Formula; Space group; Functional; Computed widest DOS gap near the Fermi level EF [eV]; Computed HOMO-LUMO energy gap ΔEHL [eV]; experiment
TaKO3; Pm-3m; HSE06@PBE; 3.946; 3.946; band gap 3.6 eV (powder, diffuse reflectance absorption spectroscopy)
ordered ZnSe0.5Te0.5; P-4m2; PBE0@PBE; 2.583; 2.583; ZnSe0.5Te0.5 (alloy, F-43m): band gap 2.12 eV